We ran optB88-vdW on a (010) slab of GeSiO4 (Cmmm) (6.1 Å slab) and found that its ionization energy is 8.2 eV.

When a (110) slab of chalcopyrite GaCuTe2 (I-42d) (8.5 Å slab) is calculated with HSE03, the ionization energy is 5.2 eV.

Measurements on GeS (orthorhombic layered, Pnma) find an ionisation energy of 5.74 eV (XPS). When an atomically thin sheet of orthorhombic GeS (Pnma) (thickness of 3 layers) is calculated with LDA+SOC, the ionization energy is 5.1 eV.

When a (010) slab of α-PbO2-type GeO2 (5.4 Å slab) is calculated with WC, the ionization energy is 7.6 eV.